Simulation summary

PBE predicts that the (010) face of orthorhombic Na2CuO2 (Immm) (film thickness 4.5 Å) has a work function of 2.77 eV.
PBEsol gives a lead-for-aluminum substitution in 2H-aluminum monophosphide (1/18 substitution) (remark: doubtful) a net spin moment of the cell of 0.214 μB and a largest spin moment on one atom of 0.018 μB.
LDA gives the (010) face of orthorhombic CoNiB2 (Amm2) (film thickness 4.4 Å) (remark: doubtful: it includes the strain energy of another functional's geometry) a surface energy of 3.47 J/m².
PBEsol gives the (010) face of monoclinic ordered AlP0.75As0.25 (Cm) (film thickness 5.9 Å) an ionization energy of 5.53 eV.
PBE gives a neutral fluorine interstitial in tetragonal potassium tetrafluoroaurate(III) (I4/mcm) (24-atom host supercell) a largest shift of a host atom of 0.558 Å.
LDA predicts that Br substituting for Te in PtBiTe (P213) (1 in 8) (remark: doubtful: it includes the strain energy of another functional's geometry) has a substitution energy of 0.22 eV.
r2SCAN gives Mg substituting for Sc (site 4 of 4) in Y2Sc5InN8 (C222) (1 in 10) a lattice constant a of 6.569 Å, a lattice constant b of 9.205 Å, a lattice constant c of 6.583 Å, a mean distance from the doped site to its 6 nearest neighbours of 2.346 Å and a change in volume per atom of -0.216 %.
PBE predicts that the (11-20) face of rhombohedral Li2MgSnGe2 (R3m) (film thickness 9.0 Å) (remark: doubtful) has a density of states within about 0.2 eV of the Fermi level of 0.187 states/eV per atom.
r2SCAN predicts that HfTa2C3 (Immm) has a lattice constant a of 3.196 Å, a lattice constant b of 4.511 Å and a lattice constant c of 9.579 Å.
PBEsol predicts that a neutral zirconium-site vacancy in B1 zirconium(III) nitride (in the zirconium-rich limit, using a cell of 32 atoms) has a formation energy of 3.64 eV.
LDA gives the (001) face of FeSi-type AuBe (film thickness 4.7 Å) a density of states within about 0.2 eV of the Fermi level of 0.381 states/eV per atom.
PBEsol gives a neutral lead-site vacancy in tetragonal lead monotelluride (I4/mmm) (biaxially strained by +1% in the (001) plane, supercell of 32 atoms, lead-rich) (remark: doubtful) a formation energy of 2.21 eV.
PBE predicts that a neutral germanium interstitial in trigonal SnGe5 (P3m1) (in the germanium-rich limit, using a cell of 24 atoms) has a formation energy of 2.59 eV.
In the lab, Ag (Fm-3m) shows a mean surface energy of 1.14 J/m² (crystal-vapour). PBE gives the (001) face of 3C-metallic silver (film thickness 6.2 Å) a surface energy of 0.85 J/m².
Experiment gives MnB2 (P6/mmm) an ordered moment of 2.6 μB (powder, for Mn, neutron diffraction). PBE gives hexagonal manganese diboride (P6/mmm) (remark: not the ground state) a density of states within about 0.4 eV of the Fermi level of 0.370 states/eV per atom, a spin polarisation near the Fermi level of 0.20 % and a largest spin moment on one atom of 1.816 μB.
PET-OMAD-S+D3(BJ) (machine-learned potential) gives cubic ordered AgBr0.25Cl0.75 (Pm-3m) a volume of 20.0 Å³ per atom.
r2SCAN gives the (111) face of cubic disilver oxide (film thickness 5.4 Å) a surface energy of 0.67 J/m².
PBEsol predicts that the (110) face of orthorhombic Mn2CuAl (Pmmm) (film thickness 8.6 Å) has a surface energy of 1.86 J/m².
PBEsol gives the (001) face of orthorhombic HfPtSi (Pnma) (film thickness 11.3 Å) a calculated band gap of 0.00 eV.
revPBE predicts that a neutral carbon interstitial in 2H-carborundum (36-atom host supercell) has a net spin moment of the cell of 1.926 μB and a largest spin moment on one atom of 0.213 μB.
PET-OMAD-S (machine-learned potential) predicts that the (11-20) face of trigonal AlB3N4 (P3m1) (film thickness 4.1 Å) has a surface energy of 1.59 J/m².
HSE06 gives the (11-20) face of rhombohedral ScAgS2 (R3m) (film thickness 7.4 Å) a calculated band gap of 2.78 eV.
PBEsol gives the (110) face of cubic LiZn (Pm-3m) (film thickness 4.3 Å) a mean distance to the nearest neighbour of 2.615 Å, a distance between the film's outermost nuclei of 3.228 Å and a shortest distance between two atoms of 2.507 Å.
PBEsol gives the (11-20) face of rhombohedral Mg2Sn2As3 (R3m) (film thickness 10.1 Å) a calculated band gap of 0.00 eV.